DFT results

r2SCAN+rVV10 gives Cd4 Rb1 Sb3 (space group P4/mmm) a highest vibration at Γ, without the longitudinal shift of 154 cm⁻¹ and a lowest optical vibration of -16 cm⁻¹.
r2SCAN+rVV10, for the best-conducting or the mean polarisation predicts that Bi1 Li1 Nb2 S4 (space group R3̄m) has a photon energy at which transitions between bands give an ε2 of 1 for the best-conducting or the mean polarisation of 0.45 eV and an energy of the lowest plasmon for the best-conducting or the mean polarisation of 3.92 eV.
DFT (r2SCAN) gives Bi1 Ga1 O3 (space group Pmc2₁) a density of 8.44 g/cm³ and a cohesive energy of 4.39 eV/atom.
r2SCAN+rVV10 predicts that demicheleite-(Br) (bismuth sulfobromide) has an energy of formation of -0.66 eV/atom. Experimentally, BiSBr (Pnma) has a formation enthalpy of -168 kJ/mol (give or take 0.02, at 298 K, from decomposition pressures).
DFT (r2SCAN) gives Li2Tl2SiO4 (space group C2) (gap: G0W0, wavelength: 589, thickness: 500) a computed Kane energy of the transition across the least direct gap of 0.63 eV.
PET-OMAD, harmonic (on a structure that the potential relaxed and DFT didn't) predicts that As1 Pd3 Sr1 (space group P4mm) has a lowest optical phonon at Γ (negative if imaginary) by a learned potential of 84 cm⁻¹, a highest phonon at Γ without the LO shift by a learned potential of 262 cm⁻¹, a lowest phonon among the waves that double the cell (negative if imaginary) by a learned potential of 32 cm⁻¹, a most imaginary phonon (negative, or 0 if there is none) by a learned potential of 0 cm⁻¹, a top of the phonon spectrum by a learned potential of 286 cm⁻¹ and a mean phonon frequency by a learned potential of 130 cm⁻¹.
DFT-PBEsol predicts that C1 In1 Sm3 (space group Pm3̄m) has a density of 7.76 g/cm³ and a states at Fermi level of 0.38 per eV per atom.
hybrid DFT (HSE06) gives Mo2 S2 Se4 W1 (space group P3m1) a computed least direct gap of 1.34 eV.
DFT (r2SCAN) gives Na4Mg5Se5Cl4 (space group Pmn21) an electronic permittivity of 3.23, a lowest optical vibration at Γ of 7 cm⁻¹ and a highest vibration at Γ, with the longitudinal shift of 351 cm⁻¹.
HSE06+D3 gives Br2 Nb1 Se2 (space group C2/m) a computed least direct gap of 1.64 eV, a density of 5.66 g/cm³ and an energy above competing phases of -35 meV/atom.
hybrid DFT (HSE06) gives Rb1 Sb2 Zn1 (space group P2₁/c) a computed least direct gap of 1.22 eV.
DFT (r2SCAN) gives Ir1 Rh1 (space group R3̄m) a bulk modulus of 333 GPa, a shear modulus of 202 GPa and a Young's modulus of 505 GPa.